Simulation summary

compound	symmetry	functional	volume per atom [Å³ per atom]	expt.
KMn(CO₃)₂	P1̄	r2SCAN+U	12.3	-
magnesium metagermanate (MgGeO₃)	Pbca	LDA	10.9	MgGeO3 (C2/c): volume = 10.88 Å³/atom (293 K, diffraction)
LaZnSn	P63/mmc	rev-vdW-DF2	25.9	-
Zr5Sn3N	P63/mcm	r2SCAN	19.9	-